Relaxed structures from a DFT study of interstitial Pt in MgAl2O4 (Fd-3m)

They can include metastable forms and reference structures, such as a clean host or a free molecule. Learned potentials proposed many of the starting structures, and made any amorphous part.

A periodic cell (Al24Mg12O48Pt, charge -1, atomic moments summing to 0.8 μB), relaxed in r2SCAN with forces of up to 0.17 eV/Å left:
85
Lattice="-8.0847 -4.0424 4.0424 -4.0424 4.0424 8.0847 -4.0424 8.0847 -4.0424" pbc="T T T"
Al -4.001 6.029 -1.989
Al -6.066 8.035 -1.893
O -5.922 6.14 -1.842
O -10.018 3.937 -0.146
Al -8.093 4.004 -0.024
Al -6.078 5.923 -0.025
O -4.117 6.14 -0.049
O -6.191 4.052 0.064
O -8.006 5.892 0.07
O -5.905 7.913 0.098
O -3.943 1.847 0.252
Al -2.036 2.004 0.271
Mg -7.218 0.861 1.02
Mg -7.149 9.17 1.039
Mg -11.064 4.979 1.109
O -6.247 5.799 1.817
O -10.181 1.86 1.905
O -8.021 4.078 1.878
O -3.926 0.051 2.037
Al -6.104 3.933 2.009
Al -8.109 6.001 1.999
O -8.238 7.919 2.044
O -2.146 1.837 2.11
Al -4.128 1.932 2.092
O -4.238 3.751 2.052
Al -10.075 8.089 2.066
O -6.05 2.023 2.167
O -12.222 3.896 2.213
O -9.981 6.153 2.163
Mg -5.399 7.417 2.152
Al -10.068 -0.033 2.334
O -8.136 -0.018 2.53
Mg -5.125 -1.029 3.084
Mg -9.033 2.943 3.073
O -6.36 8.421 3.541
O -5.975 3.905 3.921
O -8.153 6.184 3.915
O -4.2 2.137 3.962
Al -11.98 4.046 4.029
Al -4.06 4.054 3.967
O -9.936 7.982 3.957
Al -8.065 8.099 4.011
Al -6.08 2.009 4.085
O -10.104 4.162 4.123
O -11.925 5.964 4.129
Al -10.027 6.064 4.056
O -8.179 -1.929 4.18
O -10.022 -0.087 4.226
O -8.012 10.065 4.209
Al -8.084 0.031 4.289
O -6.163 0.103 4.26
O -7.924 1.94 4.276
Mg -6.913 5.186 5.079
Mg -11.071 9.105 5.058
Mg -11.191 1.1 5.373
O -11.863 4.227 5.875
O -3.948 4.209 5.926
O -10.131 5.99 5.948
O -6.106 1.936 6.024
Al -12.064 6.105 6.035
O -13.998 6.265 6.047
O -7.897 8.171 5.962
O -7.917 0.146 6.111
Al -7.98 2.105 6.131
O -9.797 2.223 6.114
Al -9.988 4.084 6.072
O -8.066 4.021 6.238
O -12.207 8.001 6.156
O -6.037 6.09 6.593
Mg -9.058 -1.022 7.136
Mg -5.054 3.121 7.123
Mg -8.99 7.019 7.126
O -11.78 1.689 7.427
O -12.254 6.17 7.935
Al -10.092 2.038 8.018
O -8.154 2.16 8.03
O -9.95 3.947 7.988
Al -14.163 6.094 8.025
O -10.163 0.105 8.199
Al -8.053 4.039 8.157
O -6.152 4.108 8.374
Pt -13.081 2.972 8.452
Al -10.092 0.032 10.05
O -10.276 1.935 9.981
Al -12.148 2.035 10.394

A periodic cell (Al24Mg12O48Pt, charge -2), relaxed in r2SCAN with forces of up to 0.13 eV/Å left:
85
Lattice="-8.0847 -4.0424 4.0424 -4.0424 4.0424 8.0847 -4.0424 8.0847 -4.0424" pbc="T T T"
Al -4.088 6.001 -1.958
Al -6.101 8.027 -1.998
O -6.008 6.151 -1.874
O -9.788 4.96 -0.657
O -4.173 6.22 -0.094
O -5.964 8.001 -0.107
Al -2.023 1.933 0.025
O -3.937 1.856 0.108
Al -6.003 6.082 0.094
O -5.966 4.251 0.231
Al -8.41 4.218 0.303
O -7.81 6.037 0.282
Mg -11.05 4.988 0.942
O -9.91 3.48 1.045
Mg -7.032 9.113 1.05
Mg -6.469 0.3 1.613
O -4.041 0.047 1.903
O -2.158 1.834 1.93
Al -4.021 2 2.032
O -6.041 6.063 2.025
O -12.313 3.911 2.093
Al -5.987 4.097 2.051
O -7.807 4.303 2.134
O -9.951 6.211 2.074
Al -7.94 6.157 2.119
O -8.298 -0.167 2.195
O -10.378 1.592 2.235
O -5.895 2.113 2.166
O -4.082 3.901 2.155
O -8.172 8.036 2.161
Mg -9.128 2.979 2.809
Mg -5.043 -1.319 3.116
O -8.227 -1.974 3.944
Al -10.096 6.048 3.936
O -8.198 6.223 3.941
O -10.016 7.99 3.862
O -10.039 -0.257 4.037
Al -8.145 -0.042 4.046
O -6.17 0.084 4.044
Al -6.05 2.023 4.035
O -4.109 2.12 3.956
O -5.888 3.905 3.967
Al -12.113 4.046 3.951
Al -4.024 4.048 4.03
O -10.194 4.135 4.035
O -12.024 5.928 4.027
O -7.974 1.891 4.104
Al -8.144 8.085 4.1
O -6.261 8.121 4.239
O -7.995 9.971 4.23
Mg -11.156 0.999 4.978
Mg -7.083 5.043 4.963
Mg -11.095 9.115 4.984
O -11.993 4.155 5.818
O -10.154 5.93 5.779
O -7.958 0.105 5.912
O -6.145 1.896 5.917
Al -10.085 4.06 5.926
O -3.859 4.183 5.942
Al -12.096 6.084 5.933
O -12.227 7.9 5.861
Al -6.037 -0.011 6.017
Al -8.081 2.021 5.987
Al -14.054 8.071 5.962
O -8.129 8.085 5.98
O -9.999 2.121 6.077
O -8.159 3.907 6.084
O -5.984 6.073 6.19
Al -6.174 7.935 6.15
O -14.081 6.232 6.289
Mg -9.106 -1.003 7.014
Mg -4.992 3.017 7.061
Mg -13.043 3.218 7.139
Mg -9.251 6.993 7.13
O -9.962 3.975 7.804
Al -10.145 2.067 7.947
O -8.202 2.127 7.887
Al -8.081 4.017 8.005
O -10.212 0.156 8.149
O -12.067 1.888 8.125
O -6.197 4.077 8.193
Pt -11.698 6.004 8.244
Al -14.132 5.949 8.308
O -10.328 2.375 9.717
Al -12.138 2.016 10.083

A periodic cell (Al24Mg12O48Pt, charge -1, atomic moments summing to 0.9 μB), relaxed in r2SCAN with forces of up to 0.16 eV/Å left:
85
Lattice="-8.0847 -4.0424 4.0424 -4.0424 4.0424 8.0847 -4.0424 8.0847 -4.0424" pbc="T T T"
Al -4.112 5.986 -1.954
Al -6.081 8.045 -2.015
O -6.004 6.175 -1.883
O -9.815 4.998 -0.582
O -4.189 6.201 -0.086
O -5.929 8.031 -0.127
Al -2.015 1.952 0.022
O -3.935 1.874 0.109
Al -8.165 4.273 0.051
Al -6.002 6.128 0.098
O -6.138 4.248 0.173
O -7.795 6.116 0.256
O -9.526 3.247 0.787
Mg -10.988 4.948 0.938
Mg -7.051 9.104 1.027
Mg -6.37 0.28 1.665
O -4.065 0.067 1.905
O -2.152 1.844 1.926
Al -4.021 2.017 2.025
O -6.045 6.055 2.005
O -12.238 3.898 2.077
O -4.1 3.919 2.132
Al -6.01 4.107 2.054
O -7.817 4.313 2.094
Al -7.973 6.139 2.105
O -9.967 6.197 2.082
O -8.281 -0.142 2.179
O -10.415 1.636 2.194
O -5.904 2.141 2.156
O -8.194 8.031 2.166
Mg -9.107 2.982 2.79
Mg -5.067 -1.295 3.148
Mg -4.961 7.225 3.098
O -4.109 2.139 3.946
O -8.23 6.204 3.944
O -10.055 7.981 3.879
O -8.218 -1.965 3.95
O -10.034 -0.23 4.018
Al -8.141 -0.032 4.046
O -6.179 0.105 4.032
Al -6.059 2.043 4.034
O -5.891 3.921 3.969
Al -12.103 4.049 3.962
O -10.201 4.135 4.029
Al -4.02 4.051 4.033
Al -10.113 6.045 3.952
O -7.982 1.905 4.101
O -12.03 5.96 4.081
Al -8.196 8.048 4.106
O -6.311 8.071 4.224
O -8.027 9.969 4.202
Mg -11.135 1.015 4.987
Mg -7.085 5.056 4.975
Mg -11.119 9.111 5.017
O -11.99 4.142 5.832
O -10.176 5.927 5.813
O -7.964 0.111 5.912
O -6.156 1.897 5.914
Al -10.078 4.052 5.938
Al -6.055 -0.01 6.02
Al -8.08 2.025 5.991
O -3.862 4.184 5.958
Al -12.08 6.056 5.988
O -8.155 8.092 5.986
O -9.993 2.126 6.093
O -8.16 3.913 6.096
O -12.182 7.931 6.123
O -5.979 6.093 6.192
Al -6.179 7.962 6.154
O -14.069 6.231 6.274
Mg -9.101 -1.009 7.012
Mg -5.034 3.032 7.045
Mg -9.264 6.984 7.154
O -9.964 3.988 7.821
O -8.2 2.129 7.904
Al -10.136 2.065 7.959
Al -8.076 4.029 8.011
O -12.049 1.879 8.131
O -10.171 0.147 8.194
O -6.196 4.093 8.201
Al -14.267 5.844 8.157
Pt -11.85 5.826 8.383
O -10.311 2.344 9.732
Al -10.043 0.029 10.059
Al -12.14 2.026 10.091

A periodic cell (Al52Mg26O104Pt, charge -1, atomic moments summing to 0.8 μB), relaxed in r2SCAN with forces of up to 0.25 eV/Å left:
183
Lattice="12.1271 4.0424 0 4.0424 0 12.1271 0 -12.1271 4.0424" pbc="T T T"
Mg 9.053 1.028 0.988
O 9.997 -2.209 1.924
O 1.916 -2.129 1.937
O 12.228 0.105 1.934
O 4.175 0.161 1.913
Al 2.021 -4.039 2.049
Al 12.12 2.014 2.034
O 10.227 2.135 2.143
O 3.913 -4.142 2.16
Al 8.145 -2.399 2.375
Al 5.98 0.353 2.365
O 6.309 -2.734 2.52
O 7.876 0.638 2.487
Mg 6.984 -4.949 3.031
Mg 3.075 -1.028 3.039
Mg 11.077 -1.005 3.043
O 6.162 -8.147 3.908
O 10.21 -4.151 3.938
O 12.024 2.128 3.947
Al 8.078 -8.051 4.034
O 3.892 -5.971 3.959
O 12.023 -5.947 3.966
O 2.113 -4.156 3.965
O 4.07 -10.161 4.131
Al 1.994 -6.057 4.064
Al 10.097 -6.061 4.056
Al 4.026 -4.077 4.104
Al 12.114 -4.037 4.07
O 8.053 -1.867 4.11
O 6.111 -0.178 4.091
O 1.937 0.089 4.148
Al 10.112 2.044 4.087
O 1.879 -7.958 4.182
O 9.998 -7.96 4.16
O 8.178 -6.141 4.155
O 4.15 -2.17 4.21
Al 6.052 -2.137 4.184
O 12.206 -2.12 4.178
Al 8.104 0.072 4.184
O 10.004 0.141 4.216
O 5.887 -4.111 4.389
O 8.233 2.044 4.363
Mg 1.02 -11.125 5.058
Mg 5.05 -7.068 5.07
Mg 13.138 1.019 5.08
Mg 9.144 -3.087 5.179
Mg 5.015 1.046 5.152
O 5.832 -10.046 5.913
Al 3.964 -10.026 6.003
O 8.207 -7.976 5.951
O 1.88 -6.164 5.985
O 9.994 -6.174 5.963
O 4.09 -3.939 6.049
O 12.208 -3.919 5.985
O 5.936 -2.18 6.046
O 10.046 1.921 6.04
Al 1.988 -8.058 6.102
Al 10.115 -8.093 6.066
Al 8.075 -6.082 6.076
Al 4.023 -2.045 6.114
Al 12.123 -2.009 6.099
Al 2.025 -0.009 6.069
Al 10.126 0.032 6.13
O 8.214 0.14 6.051
O 2.099 -9.975 6.186
O 12.032 -8.201 6.175
O 3.88 -8.15 6.189
O 7.956 -4.19 6.218
Al 6.014 -4.118 6.178
O 2.129 -1.9 6.193
O 10.227 -1.889 6.214
O 3.924 -0.122 6.202
O 12.026 -0.102 6.207
O 6.173 -6.025 6.251
Mg 7.154 -9.158 7.071
Mg 3.015 -5.098 7.136
Mg 11.129 -5.088 7.096
Mg 7.064 -1.011 7.109
O 3.939 -10.005 7.966
O 2.125 -8.2 8.008
O 10.236 -8.188 7.985
O 7.984 -5.992 8.002
O 6.167 -4.204 8.033
O 3.927 -1.897 8.008
O 12.021 -1.903 8.02
O 10.228 -0.113 8.04
Al 2.026 -10.116 8.093
Al 4.056 -8.096 8.098
Al 12.148 -8.104 8.076
Al 6.088 -6.13 8.121
Al 8.078 -4.083 8.104
Al 10.085 -2.046 8.08
Al 4.034 0.003 8.107
Al 12.159 0.033 8.086
Al 14.155 2.042 8.104
O 5.985 -8.033 8.222
O 4.189 -6.204 8.208
O 12.255 -6.218 8.176
O 9.98 -3.966 8.164
O 8.165 -2.173 8.178
O 5.93 0.105 8.203
O 14.066 0.14 8.193
O 12.269 1.952 8.186
Mg 9.079 -7.124 9.113
Mg 5.05 -3.037 9.098
Mg 13.139 -3.026 9.165
Mg 9.107 1.012 9.187
O 9.938 -2.204 9.931
O 12.297 0.185 9.942
O 4.172 -7.999 10.004
O 12.248 -7.995 9.987
O 5.966 -6.202 10.026
O 14.055 -6.199 9.987
O 8.18 -3.969 9.995
O 4.16 0.098 10.023
O 14.063 1.944 10.005
Al 6.07 -8.105 10.14
Al 4.072 -6.063 10.108
Al 12.115 -6.111 10.076
O 12.004 -4.265 10.112
Al 10.099 -4.089 10.079
Al 8.055 -2.055 10.1
O 14.354 -1.88 10.141
O 7.888 -0.156 10.139
Al 6.048 -0.031 10.109
Al 14.183 0.024 10.105
Al 12.142 2.082 10.093
O 10.237 2.268 10.123
Al 8.124 -10.066 10.224
O 10.194 -5.993 10.203
O 3.967 -4.137 10.236
O 6.152 -1.948 10.24
O 6.184 -10 10.281
O 7.97 -8.171 10.302
Mg 11.092 -0.992 10.757
Mg 3.065 -9.134 11.097
Mg 7.061 -5.048 11.136
Mg 15.164 3.035 11.15
Mg 11.13 -9.048 11.168
O 12.367 -2.286 11.697
O 9.86 0.288 11.702
O 14.259 -8.177 12.029
O 3.936 -5.952 12.022
O 12.025 -5.981 11.971
O 10.244 -4.171 11.975
Al 12.17 -4.081 12.027
O 7.982 -1.912 12.026
O 6.181 -0.121 12.028
O 14.279 -0.109 12.018
O 11.997 2.191 11.984
O 7.982 -9.98 12.097
O 6.163 -8.197 12.063
Al 10.095 -6.041 12.116
Al 4.046 -4.043 12.144
Al 14.144 -2.032 12.078
Al 8.098 0.017 12.068
Al 6.068 -10.109 12.171
Al 8.074 -8.051 12.178
O 9.987 -7.919 12.241
O 14.117 -3.973 12.206
Al 6.074 -2.031 12.151
O 4.158 -10.224 12.262
O 8.175 -6.145 12.261
O 5.951 -3.936 12.267
O 4.159 -2.131 12.261
Mg 5.043 -7.058 13.149
Mg 13.154 -7.029 13.139
Pt 11.27 -0.927 13.098
Mg 9.184 -3.008 13.152
O 9.982 -6.127 14.034
O 12.376 -4.117 13.98
O 5.949 -10.23 14.065
Al 10.12 -8.01 14.136
O 8.184 -7.93 14.058
Al 14.237 -4.113 14.091
Al 4.068 -10.129 14.184
Al 8.069 -6.029 14.164
O 3.972 -8.21 14.283
O 12.041 -8.128 14.254
O 14.319 -5.988 14.275
O 6.148 -5.949 14.284
Mg 7.029 -9.038 15.145
Al 10.068 -10.052 16.073

A periodic cell (Al52Mg26O104Pt, charge -1, atomic moments summing to 0.8 μB), relaxed in r2SCAN:
183
Lattice="12.1271 4.0424 0 4.0424 0 12.1271 0 -12.1271 4.0424" pbc="T T T"
Pt 8.381 1.893 0.299
Mg 9.732 0.289 1.674
O 1.848 -2.165 1.898
O 10 -2.019 1.895
O 4.017 -0.012 1.906
O 12.097 0.096 1.887
Al 1.983 -4.047 2.014
Al 8.038 -2.094 2.045
Al 12.113 2.053 2.008
O 3.863 -4.112 2.113
Al 5.983 -0.125 2.092
O 10.234 2.152 2.147
O 6.139 -2 2.155
O 7.923 -0.212 2.178
O 5.779 1.629 2.229
Mg 6.98 -5.2 3.05
Mg 2.96 -1.086 3.066
Mg 11.234 -1.141 3.142
O 6.332 -7.076 3.522
O 3.916 -5.936 3.915
O 12.083 -5.912 3.906
O 2.09 -4.152 3.919
O 10.314 -4.067 3.908
O 12.027 2.133 3.928
Al 2.078 -6.074 4.045
Al 4.03 -4.058 4.043
Al 12.205 -4.043 4.028
O 7.975 -1.975 3.95
O 6.152 -0.242 4.012
Al 8.029 -0.033 4.047
O 9.993 0.099 4.019
Al 10.092 2.065 4.027
O 1.973 -7.986 4.14
Al 7.956 -7.774 4.072
Al 10.192 -5.982 4.079
Al 6.063 -2.099 4.075
O 8.18 1.901 4.106
O 4.129 -10.258 4.191
O 10.056 -7.836 4.181
O 8.371 -5.938 4.239
O 5.936 -3.963 4.166
O 4.131 -2.162 4.163
O 12.332 -2.17 4.192
O 1.906 0.111 4.163
O 6.651 -8.886 4.824
Mg 5.159 -7.11 5.012
Mg 5.064 1.01 4.996
Mg 1.011 -11.104 5.052
Mg 9.112 -3.067 5.052
Mg 13.141 1.025 5.051
O 8.217 0.098 5.919
O 10.003 1.894 5.907
O 1.952 -6.179 5.958
O 10.13 -6.057 5.997
O 4.135 -3.933 5.955
O 12.292 -3.928 5.953
O 5.942 -2.16 5.974
Al 10.111 -0.001 6.029
Al 8.08 2.023 6.011
Al 4.01 -10.188 6.126
Al 2.072 -8.089 6.054
Al 10.14 -7.995 6.067
O 8.336 -7.763 6.119
Al 8.186 -5.949 6.132
Al 6.051 -4.058 6.079
Al 4.042 -2.018 6.055
Al 12.167 -2.035 6.072
O 10.233 -1.895 6.136
O 12.014 -0.111 6.131
O 2.125 -10.001 6.184
O 3.969 -8.226 6.154
O 12.041 -8.183 6.181
O 6.211 -5.93 6.196
O 7.978 -4.081 6.227
O 2.126 -1.892 6.158
O 3.939 -0.097 6.156
Mg 7.056 -9.116 6.836
Mg 7.064 -1.001 7.044
Mg 3.055 -5.062 7.071
Mg 11.186 -4.974 7.132
O 3.93 -1.892 7.945
O 12.018 -1.896 7.944
O 10.213 -0.072 7.941
O 3.868 -9.996 8.025
O 2.142 -8.178 7.957
O 10.263 -8.178 7.999
O 7.995 -5.859 8.026
O 6.156 -4.134 7.991
Al 12.13 0.014 8.045
Al 14.153 2.034 8.049
Al 2.014 -10.09 8.098
Al 4.071 -8.097 8.054
Al 12.139 -8.078 8.096
O 5.983 -7.996 8.149
Al 6.088 -6.071 8.062
Al 8.067 -3.979 8.104
Al 10.101 -1.969 8.071
Al 4.04 0.011 8.069
O 14.035 0.115 8.14
O 4.168 -6.189 8.17
O 12.259 -6.16 8.203
O 10.006 -3.858 8.184
O 8.193 -2.073 8.193
O 5.954 0.115 8.181
O 12.217 1.927 8.156
Mg 9.084 -7.065 9.047
Mg 5.027 -3.005 9.071
Mg 13.149 -3.01 9.055
Mg 9.105 1.043 9.109
O 12.232 0.094 9.91
O 14.078 1.906 9.907
Al 6.08 -8.101 10.049
O 4.169 -7.982 9.968
O 12.241 -7.958 9.999
O 5.955 -6.186 9.961
O 14.037 -6.158 10.006
O 8.2 -3.87 9.986
O 10.01 -2.053 9.979
O 4.136 0.119 9.986
Al 2.028 -12.106 10.102
Al 4.054 -6.076 10.062
Al 12.136 -6.041 10.091
O 10.217 -5.905 10.137
Al 10.13 -3.963 10.058
Al 8.086 -1.983 10.101
Al 6.042 0.005 10.092
Al 14.135 0.013 10.067
Al 12.125 2.068 10.052
O 6.184 -10.017 10.188
O 7.988 -8.21 10.17
O 3.934 -4.162 10.173
O 12.043 -4.125 10.177
O 6.156 -1.902 10.192
O 14.267 -1.916 10.172
O 7.958 -0.088 10.229
O 10.165 2.239 10.29
Mg 7.033 -5.006 11.039
Mg 3.051 -9.084 11.097
Mg 11.097 -9.075 11.081
Mg 11.165 -0.956 11.148
Mg 15.065 3.051 11.134
O 10.221 -4.066 11.907
O 7.995 -9.993 11.988
O 6.181 -8.214 11.972
O 14.26 -8.173 11.999
O 3.944 -5.974 11.97
Al 10.046 -5.984 11.983
O 12.011 -5.919 11.972
O 7.914 -1.953 12.003
O 14.283 -0.162 11.972
O 6.122 -0.127 12
Al 6.078 -10.109 12.099
Al 8.08 -8.063 12.077
O 8.104 -6.171 12.112
Al 4.037 -4.054 12.065
Al 12.118 -4.036 12.11
Al 14.159 -2.052 12.066
Al 6.015 -2.033 12.097
Al 10.013 1.808 12.141
O 4.164 -10.206 12.221
O 9.987 -7.922 12.175
O 5.904 -3.945 12.225
O 14.059 -3.92 12.239
O 4.118 -2.137 12.211
O 12.248 -2.146 12.238
Al 8.002 -0.067 12.164
O 9.885 -0.024 12.276
Mg 5.086 -7.074 13.08
Mg 13.159 -7.019 13.107
Mg 9.075 -3.071 13.107
O 9.89 -5.892 13.739
O 5.974 -10.206 14.018
O 8.207 -7.905 13.998
O 12.254 -3.959 14.045
Al 4.06 -10.089 14.127
Al 10.136 -7.889 14.071
Al 8.069 -6.003 14.074
Al 14.169 -4.032 14.145
O 3.97 -8.158 14.23
O 12.041 -8.168 14.196
O 6.144 -5.938 14.237
O 14.295 -5.915 14.247
Mg 7.132 -9.093 15.129

A periodic cell (Al24Mg12O48Pt, charge +4), relaxed in r2SCAN with forces of up to 0.42 eV/Å left:
85
Lattice="-8.0847 -4.0424 4.0424 -4.0424 4.0424 8.0847 -4.0424 8.0847 -4.0424" pbc="T T T"
Al -4.077 6.022 -1.991
Al -6.028 8.025 -2.003
O -5.961 6.149 -1.906
O -9.982 4.09 -0.159
Al -8.008 4.028 -0.059
O -4.136 6.145 -0.1
O -5.952 7.95 -0.114
Al -1.948 1.984 -0.033
Al -6.051 6.061 -0.004
O -3.825 1.905 0.05
O -6.126 4.139 0.13
O -7.912 5.894 0.165
Mg -7.075 9.049 0.98
Mg -11.252 4.913 1.113
Mg -7.838 1.825 1.643
O -3.955 0.142 1.804
Pt -5.941 -0.02 1.915
O -10.016 1.875 1.909
O -2.037 1.872 1.876
O -7.907 3.965 1.916
O -6.155 5.961 1.945
O -9.975 6.183 1.948
Al -3.892 2.07 1.958
Al -5.984 4.139 1.995
Al -8.027 6.074 2.041
O -7.979 -0.124 2.088
O -5.875 1.994 2.089
O -4.107 3.911 2.081
O -8.196 7.983 2.145
Al -10.065 8.094 2.114
O -12.243 3.841 2.198
Mg -5.003 7.091 3.052
Mg -9.18 3.145 3.186
Mg -5.666 -1.853 3.813
O -8.036 -1.921 3.875
O -9.91 -0.135 3.874
O -4.085 2.132 3.874
O -5.896 3.912 3.874
O -8.22 6.138 3.901
O -9.991 7.953 3.942
O -6.113 0.096 3.953
O -7.9 1.892 4.011
Al -3.974 4.028 3.992
Al -8.071 8.07 4.047
Al -8.082 -0.015 4.058
Al -5.955 2.065 4.063
Al -12.151 4.029 4.086
Al -10.116 6.078 4.097
O -10.263 4.217 4.178
O -12.008 5.955 4.155
O -6.169 8.158 4.173
O -7.924 10.001 4.198
Mg -11.077 0.996 5.002
Mg -7.026 5.067 4.992
Mg -11.121 9.097 5.061
O -7.897 0.107 5.885
O -6.115 1.88 5.889
O -3.856 4.144 5.915
Al -8.033 2.03 6.008
O -11.994 4.148 5.972
Al -10.105 4.075 6.047
O -10.202 5.952 5.98
Al -14.104 7.958 6.003
Al -6.137 8.047 6.041
O -7.965 8.189 5.967
O -9.941 2.143 6.1
O -8.156 3.933 6.1
Al -12.104 6.037 6.071
O -5.87 6.177 6.134
O -12.238 7.959 6.144
O -14.054 6.136 6.173
Mg -4.973 2.988 7.046
Mg -9.025 -1.022 7.053
Mg -9.083 7.044 7.098
O -8.115 2.108 7.886
O -12.273 6.204 7.931
Al -10.023 1.944 7.956
O -9.87 3.873 8.014
Al -7.935 4.028 7.955
Al -14.15 6.024 8.045
O -11.939 1.881 8.146
O -10.147 0.102 8.17
O -6.08 4.123 8.175
O -10.155 2.017 9.937
Al -12.128 1.949 10.015

A periodic cell (Al24Mg12O48Pt, charge +2), relaxed in r2SCAN with forces of up to 0.29 eV/Å left:
85
Lattice="-8.0847 -4.0424 4.0424 -4.0424 4.0424 8.0847 -4.0424 8.0847 -4.0424" pbc="T T T"
Al -4.101 6.099 -2.019
O -6.023 6.233 -1.909
Al -2.032 2.015 -0.072
O -10.011 3.961 -0.063
O -4.258 6.273 -0.119
O -6.196 8.076 -0.055
O -3.946 1.919 -0.011
Al -8.108 4.067 0.022
Al -6.153 6.085 -0.024
O -6.198 4.212 0.109
O -8.024 5.951 0.167
Mg -7.083 0.993 0.99
Mg -11.172 5.065 1.003
O -3.98 0.15 1.818
O -2.152 1.934 1.804
Al -4.061 2.099 1.825
O -10.251 1.922 1.934
O -6.184 6.073 1.934
Al -2.1 0.048 1.964
O -5.993 2.179 2.044
Al -6.057 4.09 1.992
O -4.2 4.055 2.029
O -7.964 4.156 1.953
Mg -6.101 8.355 1.965
O -8.223 -0.101 2.1
Al -8.138 5.974 2.084
O -12.327 3.988 2.154
O -10.052 6.149 2.16
O -8.128 7.782 2.296
Mg -5.034 -0.969 3.043
Mg -9.125 3.052 3.039
Mg -4.945 6.849 3.225
O -4.102 2.346 3.593
O -8.232 -1.909 3.919
O -10.014 -0.088 3.902
Al -6.159 2.064 3.887
O -5.956 3.971 3.906
O -10.04 7.985 3.928
Al -8.14 -0.009 4.006
Al -12.12 4.089 4.012
Al -3.994 4.087 4.016
O -8.265 6.133 4.012
O -6.32 0.065 4.073
Al -10.148 6.064 4.076
Al -8.147 8.065 4.133
O -6.161 8.191 4.074
O -7.993 1.951 4.191
O -10.273 4.138 4.183
O -12.051 5.957 4.182
O -7.987 9.984 4.184
Pt -3.927 0.946 4.84
Mg -11.172 1.062 4.947
Mg -11.155 9.125 5.043
Mg -7.095 5.027 5.077
O -5.685 1.749 5.722
Al -6.162 -0.084 6.049
O -8.002 0.165 5.965
Al -8.316 2.003 6.028
O -12.18 4.139 5.986
O -3.904 4.144 5.951
O -10.268 5.93 5.982
O -7.992 8.211 5.974
O -8.228 3.875 6.131
Al -10.166 4.039 6.081
Al -12.117 6.152 6.109
O -5.945 6.186 6.118
Al -14.14 8.085 6.077
Al -6.069 8.09 6.052
O -10.12 2.137 6.168
O -12.221 8.014 6.205
O -13.982 6.21 6.261
Mg -9.157 -1.046 7.066
Mg -4.991 3.024 7.058
Mg -9.159 7.106 7.06
O -8.187 2.125 7.898
O -10.016 3.913 7.951
Al -8.095 4.038 8.024
O -12.229 6.212 8.022
Al -10.07 2.004 8.136
O -6.193 4.136 8.116
Al -14.148 6.138 8.148
O -10.17 0.118 8.205
O -11.917 1.864 8.288
O -10.169 1.912 10.029
Al -12.088 2.009 10.144
